Computed values

Pt2Ni3 in #139, in the Pt2Ag3 lattice; SevenNet-0 (machine-learned potential); elastic constant C44: 5.57 GPa; Poisson's ratio (Hill average): 0.390; longitudinal speed of sound in a polycrystal: 2.665 km/s; transverse speed of sound in a polycrystal: 1.134 km/s; elastic Debye temperature: 148.8 K
YCuSi in #129; GGA-PBEsol; density of states within about 0.2 eV of the Fermi level: 0.381 states/eV per atom
ZrNb2Mn3 in #139; r²SCAN; net moment: 0.05 μB/atom
ordered W0.5Mo0.5N in #187; GGA-PBEsol; volume: 10.0 Å³/atom
C16H11ClO in #1, uniaxial [010] strain of +0.75%; r2SCAN+rVV10; volume: 9.8 Å³/atom; vs expt.: unstrained C16H11ClO (P1): volume 10.22 Å³/atom (100 K, diffraction)
GeBi2Sb2Te7 in #156; rev-vdW-DF2 (remark: doubtful: the gap is so narrow that the bands may be inverted); hole mass (harmonic mean over directions): 0.061 m_e
Ti2Ni4SnGa in #123; PET-OMat-S (machine-learned potential); energy of formation: -0.34 eV/atom
Ag12Al5Sn in #189; MACE-MPA-0 (machine-learned potential); volume: 17.4 Å³/atom
Ca2CrSbO6 in #12; GGA-PBEsol; net moment: 0.30 μB/atom; vs expt.: Ca2CrSbO6 (P21/c): saturation moment per atom 0.236 μB (powder, 5 K, magnetometry)
C6Cl8O4 in #2, 3 GPa; HSE06+D3; theoretical band gap: 3.43 eV
hexagonal Ni2In in P63/mmc; r²SCAN; density of states within about 0.2 eV of the Fermi level: 0.652 states/eV per atom
Eu2H3Cl in #164, +1.6% equibiaxial strain in (0001); LDA+U; net moment: 2.33 μB/atom
MgCu3S3Te in #156; HSE06; theoretical band gap: 0.00 eV
ordered Sc2S1.5Te1.5 in #8; PET-OMat-S+D3(BJ) (machine-learned potential); volume: 24.3 Å³/atom
Rb2MnBr4 in I4/mmm; r2SCAN+rVV10 (remark: not the ground state); volume: 33.6 Å³/atom
ZrTiTa2N4 in Pmm2, -2% biaxial strain in the (001) plane; GGA-PBEsol; volume: 10.2 Å³/atom
GaAl3SbPAs2 in #44, 50% unlike-species pairs, Imm2 ordering; HSE06; energy relative to the Amm2 order: 14.29 meV/atom
LuSF in #129; r²SCAN; elastic constant C33: 192.2 GPa; elastic constant C44: 61.65 GPa; Poisson's ratio (Hill average): 0.273; longitudinal speed of sound in a polycrystal: 5.047 km/s; transverse speed of sound in a polycrystal: 2.820 km/s; elastic Debye temperature: 376.4 K
MnPtCu2 in P4/mmm; mTASK; net moment: 1.19 μB/atom
NiAg7 in I4/mmm; HSE06; theoretical band gap: 0.00 eV
La2Sc2HfZrPt4 in C222; AM05; density of states within about 0.2 eV of the Fermi level: 0.783 states/eV per atom
AgAl3Bi2Se2 in #115; r²SCAN; energy of formation: -0.29 eV/atom
Ga6P2NSb3 in P3m1; r²SCAN; energy of formation: -0.10 eV/atom
MgZn7S4Se4 in #156; TASK; theoretical band gap: 3.18 eV